Zr2CoP in P21/m was studied in DFT (r2SCAN), where its formation energy per atom equals -1.0 eV atom⁻¹.

Ce3O2Se3 in I4/mmm was studied in DFT (r2SCAN), where its ρ_calc equals 6.30 g/cm3, its decomposition energy ΔEd (compound minus competing phases) equals 27 meV/atom, its cohesive energy Ec equals 5.96 eV atom⁻¹ and its DOS at the Fermi level equals 1.41 per eV per atom.

Within RPA on RPBE's orbitals, for r2SCAN's lowest face, Ba2Nb5O9 in P4/mmm is found to have a surface energy in the random phase approximation of 1.26 J m-2.

The (10-1) facet of kermesite (antimony oxysulfide) in P-1 was studied in r2SCAN+D4, where its valence band maximum below the vacuum level equals 5.5 eV.

Within DFT (r2SCAN), the ordered Cd0.25Zn0.75Se(001) surface in I-42m is found to have a γ_surf of 0.5 J m-2.

Within DFT (r2SCAN), delafossite LaCuO2 in R-3m is found to have a V/N of 18 Å³ per atom. Experimentally, it has a volume of 18.10 Å³/atom (diffraction).

Within a hydrogen-like model (on r2SCAN's band mass), a zinc interstitial defect (Zn_i) in Y4C7 in P21/c (remark: a hydrogen-like estimate) is found to have a donor ionisation energy (EC − ED) of 0.00 eV and a deepest defect level measured from the nearest band edge of 0.01 eV.

Within DFT (r2SCAN), Ti2CoSi2 in C2/m is found to have a shear modulus of 100 GPa and a modulus of elasticity of 249 GPa.